DFT results

O1-cobalt(IV) oxide (P-3m1, trigonal) was studied in DFT-LDA (remark: doubtful: the pseudopotential, basis or grid may have caused an error), where its density of states within about 0.2 eV of the Fermi energy equals 0.816 states/eV per atom, its spin polarization around the Fermi energy equals -61.37 % and its maximum local spin moment equals 0.676 Bohr magnetons. CoNi (R-3m) was studied in WC, where its magnetization M equals 1.11 μB/atom. In experiments on CoNi (Fm-3m), the saturation moment per atom is 1.2 μB (extrapolated to 0 K and infinite field, magnetic induction). Within HSE06@PBE, a neutral Na-on-Li antisite in NaLiTa2O6 (R3) (40-atom cell) is found to have a theoretical energy gap between occupied and unoccupied states of 5.063 eV. Within MACE-MPA-0 (machine-learned potential), ScIrSi3 (I4mm) is found to have a V/N of 16.2 Å^3/atom. The (010) surface plane of ditantalum pentoxide (Cmmm, orthorhombic) (19.5 Å thick film) was studied in r²SCAN+rVV10 (remark: doubtful: it includes the strain energy of another functional's geometry), where its surface energy γ equals 0.96 J m-2. O substituting for N (next to 1 Al and 5 Sc) in Sc3AlN4 (Cmmm) (1 in 16) was studied in DFT (PBEsol), where its substitution energy equals -2.98 eV. Se2 Sn1 Te2 W1 (P-1, triclinic) was studied in DFT (PBEsol), where its V/N equals 28.0 Å^3/atom. Within HSE03, Ge1 O8 Si1 Sn2 (P-1, triclinic) (remark: doubtful: it includes the strain energy of another functional's geometry) is found to have an energy relative to the composition-weighted average of Ge<sub>3</sub>SiO<sub>8</sub> and Sn<sub>3</sub>SiO<sub>8</sub> in their C2/m forms of 14.65 meV per atom. Within HSE06@PBE, the (0001) surface plane of corundum-type gallium sesquioxide (4.5 Å thick film) is found to have a theoretical direct gap E<sub>g</sub>,dir of 3.923 eV. In the lab, bulk Ga2O3 (corundum, R-3c) shows a smallest direct gap of 5.32 eV. Within r2SCAN meta-GGA, Ge4 Si2 W3 (Fmm2, orthorhombic) is found to have a density of states within about 0.4 eV of the Fermi energy of 0.185 states/eV per atom. Within DFT (PBEsol), a (010) film of strontium dichloride (t ≈ 13 Å, outermost Cl atoms replaced with Br) is found to have an IP of 7.19 eV. Within DFT (PBE), a sheet of Mg2SnBr6 is found to have an IP of 6.43 eV. Within DFT-LDA, Co1 Mn2 Ni1 (P4/mmm, tetragonal) is found to have a magnetization M of 2.08 μB/atom. The (10-10) surface plane of 4H-metallic silver (5.1 Å thick film) was studied in CHGNet 0.3.0 (machine-learned potential), where its surface energy γ equals 0.51 J m-2. Experimentally, Ag (Fm-3m) has a mean surface energy of 1.14 J/m² (crystal-vapour). A neutral Se vacancy (site 3 of 3) in In2Ga2SSe3 (P3m1) (32-atom cell, from the pure elements) was studied in rev-vdW-DF2 (remark: doubtful: it includes the strain energy of another functional's geometry), where its defect formation energy equals 2.81 eV. C1 N2 Zr3 (P6<sub>3</sub>22, hexagonal) was studied in MACE-MPA-0 (machine-learned potential), where its V/N equals 12.5 Å^3/atom. Within HSE06@PBE, a sheet of plumbous bromide (Cmce, orthorhombic) (2-layer) is found to have a theoretical direct gap E<sub>g</sub>,dir of 3.631 eV. In the lab, bulk PbBr2 (Pnma) shows an optical gap of 3.93 eV (8 K, two-photon excitation spectroscopy). Within DFT (PBEsol), a neutral missing Hf atom (VHf) in Hf1 Mo1 N2 (P3m1, trigonal) (relative to the pure elements, supercell of 36 atoms) is found to have a defect formation energy of 0.36 eV. A neutral Te vacancy in CdTe (P3m1) (36-atom cell) was studied in DFT (PBEsol), where its mean outward NN displacement Δr around the defect equals -0.373 Å and its maximum change in position of a host atom equals 0.946 Å. Within HSE06 hybrid DFT, the (11-20) surface plane of Al2 N1 P1 (P3m1, trigonal) (7.0 Å thick film) is found to have a theoretical direct gap E<sub>g</sub>,dir of 2.409 eV. As substituting for S (site 4 of 4) in TiSn3S6Se2 (Cm) (1 in 12) was studied in DFT (PBE), where its theoretical energy gap between occupied and unoccupied states equals 0.000 eV. Within r2SCAN meta-GGA, the (110) surface of Nb2Mo3 (I4/mmm) (6.7 Å film) is found to have a surface energy γ of 2.86 J m-2. The (10-10) surface plane of Mn1 Pt1 Te2 (P-3m1, trigonal) (7.4 Å thick film) was studied in DFT (PBE), where its density of states within about 0.2 eV of the Fermi energy equals 0.371 states/eV per atom, its spin polarization around the Fermi energy equals 6.34 % and its maximum local spin moment equals 4.202 Bohr magnetons. C substituting for N (site 3 of 4) in Sc5InN6 (P2/m) (1 in 12) was studied in HSE06 hybrid DFT (remark: doubtful), where its net spin magnetisation per cell equals 0.000 Bohr magnetons and its maximum local spin moment equals 0.000 Bohr magnetons.